Computed values

* NiI2 [C2/m], -1.6% uniaxial strain along [100]: DFT-PBE maximum site-projected spin moment 1.270 μB; vs measured: unstrained NiI2 (C2/m): ordered moment = 1.6 μB (for Ni, 4.2 K)